First-principles data

GeSi9C10 (P3m1) | HSE06 | theoretical band gap 2.23 eV
BaNbO2N (P4mm) | HSE06 | theoretical band gap 2.92 eV; vs experimental value: BaNbO2N (alloy, Pm-3m): band gap 1.8 eV (optical absorption edge)
kesterite Cu2ZnSiTe4 | HSE06 | theoretical band gap 1.42 eV; vs experimental value: Cu2ZnSiTe4 (stannite, I-42m): band gap 1.47 eV (300 K, direct)
MoP2S2 (#156) | HSE06+D3 | theoretical band gap 0.88 eV
Ba6SrYb2Al6O18 (#58) | HSE06 | theoretical band gap 2.00 eV
CoO(OH) (#160) | GW (G0W0 from r2SCAN) | theoretical band gap 2.66 eV
TeSeO4 (#9) | DD-r2SCANH with spin-orbit coupling | theoretical band gap 4.80 eV
AgMgGaSe3 (#8) | HSEsol | theoretical band gap 1.20 eV
HfTiO4 (P21212) | HSE06 | theoretical band gap 4.37 eV; vs experimental value: HfTiO4 (orthorhombic, Pbcn): optical gap 3.42 eV (film, as deposited, indirect allowed transition, XPS Hf:Ti 0.48:0.52, optical absorption)
Sr(BrO3)2 (P21) | HSE06 | theoretical band gap 5.32 eV
Ca2RhVO6 (#14) | r2SCANh | theoretical band gap 1.41 eV
CaAgI3 (#15) | r2SCAN | theoretical band gap 3.12 eV
Li5SbO5 (C2/m), start: HSE06 | G0W0 from HSE06 with spin-orbit coupling | theoretical band gap 6.53 eV
Ca2CrRe2O12 (#15) | DD-r2SCANH with spin-orbit coupling | theoretical band gap 5.59 eV
Rb3Ba4AgHf2Zr2Nb4O24 (#35) | HSE06 | theoretical band gap 3.82 eV
Tb3Cu3Sb4 (#220) | HSE06 (remark: 4f levels left out) | theoretical band gap 0.58 eV
TiV2C3 (#11) | PBEsol | theoretical band gap 0.00 eV
InF3 (#63) | r2SCAN | theoretical band gap 5.24 eV; vs experimental value: InF3 (R-3c): band gap 8.2 eV
TaON (#31) | HSE06 | theoretical band gap 2.08 eV; vs experimental value: TaON (P21/c): band gap 2.37 eV (powder, optical)
HfF4 (#139) | optB86b-vdW | theoretical band gap 5.15 eV
NaLiB2C2 (#187) | r2SCAN | theoretical band gap 0.00 eV
Mn3Al2Si4 (#63) | r2SCAN | theoretical band gap 0.00 eV
W2Ir2InGa (#115) | r2SCAN | theoretical band gap 0.00 eV
LiY3MgAs4 (#160) | HSE06 | theoretical band gap 0.00 eV